Simulation summary

DFT-LDA run on NiRu5Nb4 [C2/m] finished: density of states N(E) averaged over approximately EF ± 0.2 eV = 0.699 states/eV per atom
WC run on Y2Pt2In [P4/mbm], (100) surface, 3.8 Å film (remark: doubtful) finished: density of states N(E) averaged over approximately EF ± 0.2 eV = 0.844 states/eV per atom
GGA-PBEsol run on TiIr8 [I4/mmm], (110) surface, 17.2 Å film finished: density of states N(E) averaged over approximately EF ± 0.2 eV = 1.118 states/eV per atom
r²SCAN run on ZnAg2Sc [P4mm] finished: density of states N(E) averaged over approximately EF ± 0.2 eV = 0.578 states/eV per atom, average Fermi velocity = 4.353 10⁵ m/s
HSEsol run on SnCuAg2Se4(100) surface [I-4], 8.8 Å film finished: density of states N(E) averaged over approximately EF ± 0.2 eV = 0.310 states/eV per atom
vdW-DF2 run on Ba3Al2Sn2, (100) film, about 11 Å thick, with In for the outermost Al finished: density of states N(E) averaged over approximately EF ± 0.2 eV = 1.107 states/eV per atom
HSEsol run on Rh2Ge, (100) film, about 11 Å thick, with Co for the outermost Rh finished: density of states N(E) averaged over approximately EF ± 0.2 eV = 0.360 states/eV per atom, degree of spin polarisation around EF = -5.18 %, max. atomic spin moment ms = 2.054 Bohr magnetons
r²SCAN run on Sc4Mg5(100) surface [I4/mmm], 9.4 Å film finished: density of states N(E) averaged over approximately EF ± 0.2 eV = 1.027 states/eV per atom
HSE run on Zn5Ag4Pd(101) surface [P4/mmm], 6.0 Å film finished: density of states N(E) averaged over approximately EF ± 0.2 eV = 0.253 states/eV per atom
r²SCAN run on Rh4Zr3Mg(11-20) surface [R-3m], 4.6 Å film finished: density of states N(E) averaged over approximately EF ± 0.2 eV = 0.691 states/eV per atom
DFT-LDA run on rock-salt CeSb finished: density of states N(E) averaged over approximately EF ± 0.2 eV = 5.385 states/eV per atom, average Fermi velocity = 0.517 10⁵ m/s, degree of spin polarisation around EF = 86.04 %, max. atomic spin moment ms = 0.687 Bohr magnetons [experimental value: ordered moment 2 μB (magnetically ordered phases, for Ce, quoted from earlier experiments)]
DFT-LDA run on BiCa(10-10) surface [P63/mmc], 16.8 Å film (remark: doubtful) finished: density of states N(E) averaged over approximately EF ± 0.2 eV = 0.363 states/eV per atom
r²SCAN run on Ni4TiP2(001) surface [P42/mnm], 5.3 Å film finished: density of states N(E) averaged over approximately EF ± 0.2 eV = 0.950 states/eV per atom
DFT-LDA run on ScHfCu, (100) film, about 8 Å thick, with Au for the outermost Cu finished: density of states N(E) averaged over approximately EF ± 0.2 eV = 1.290 states/eV per atom, max. atomic spin moment ms = 0.000 Bohr magnetons
SG4 run on Al6Au3Sr2(10-10) surface [P-62m], 13.7 Å film (remark: doubtful) finished: density of states N(E) averaged over approximately EF ± 0.2 eV = 0.471 states/eV per atom
r²SCAN run on CoIrSrSi2(100) surface [I-4m2], 6.0 Å film finished: density of states N(E) averaged over approximately EF ± 0.2 eV = 0.542 states/eV per atom
r²SCAN run on Hf2S3, (010)-oriented film, about 11 Å thick, with Te for the outermost S finished: density of states N(E) averaged over approximately EF ± 0.2 eV = 0.346 states/eV per atom
optB86b-vdW run on InPt2Sc, (110)-oriented film, about 7 Å thick, with Al for the outermost In (remark: doubtful) finished: density of states N(E) averaged over approximately EF ± 0.2 eV = 0.366 states/eV per atom
BEEF-vdW run on La2Rh2Zn [C2/c], (001) surface, 11.5 Å film finished: density of states N(E) averaged over approximately EF ± 0.2 eV = 0.676 states/eV per atom
r2SCAN+rVV10 run on TaZr3Se8 [R-3m], two-dimensional crystal, 1 layer finished: density of states N(E) averaged over approximately EF ± 0.2 eV = 0.371 states/eV per atom
HSE03 run on Mo2Ti(10-10) surface [P-3m1], 7.6 Å film finished: density of states N(E) averaged over approximately EF ± 0.2 eV = 0.790 states/eV per atom
HSE run on Co2Y3, (0001)-oriented film, about 12 Å thick, with La for the outermost Y finished: density of states N(E) averaged over approximately EF ± 0.2 eV = 0.480 states/eV per atom
TASK run on Ti2BN(001) surface [Cmcm], 9.0 Å film finished: density of states N(E) averaged over approximately EF ± 0.2 eV = 0.353 states/eV per atom
HSE run on Ag7Au3(110) surface [C2/m], 7.8 Å film finished: density of states N(E) averaged over approximately EF ± 0.2 eV = 0.260 states/eV per atom
GGA-PBEsol run on RhBaTeO6, (11-20)-oriented film, about 8 Å thick (on the ordered crystal's own axes), with Se for the outermost O finished: density of states N(E) averaged over approximately EF ± 0.2 eV = 0.397 states/eV per atom, degree of spin polarisation around EF = 45.92 %, max. atomic spin moment ms = 0.226 Bohr magnetons
r²SCAN run on Cu3Co3Ta2(010) surface [Cm], 7.2 Å film finished: density of states N(E) averaged over approximately EF ± 0.2 eV = 0.619 states/eV per atom, degree of spin polarisation around EF = -36.09 %, max. atomic spin moment ms = 1.660 Bohr magnetons
r²SCAN run on PdAg4Sn, (100) film, about 9 Å thick (on the ordered crystal's own axes), with Cu for the outermost Ag finished: density of states N(E) averaged over approximately EF ± 0.2 eV = 0.396 states/eV per atom
HSE03 run on RhCuLaGe2(100) surface [I-4m2], 6.3 Å film finished: density of states N(E) averaged over approximately EF ± 0.2 eV = 0.458 states/eV per atom
r²SCAN run on ZnTiZr4(100) surface [Cmmm], 10.8 Å film finished: density of states N(E) averaged over approximately EF ± 0.2 eV = 1.406 states/eV per atom
r2SCAN+rVV10 run on Ba4Au3 [R-3m] finished: density of states N(E) averaged over approximately EF ± 0.2 eV = 0.774 states/eV per atom
HSE run on GaPt2Mg4Ge(11-20) surface [P-6m2], 6.5 Å film finished: density of states N(E) averaged over approximately EF ± 0.2 eV = 0.341 states/eV per atom
GGA-PBEsol run on CoRh(110) surface [P4mm], 5.5 Å film finished: density of states N(E) averaged over approximately EF ± 0.2 eV = 1.780 states/eV per atom, degree of spin polarisation around EF = -26.77 %, max. atomic spin moment ms = 1.905 Bohr magnetons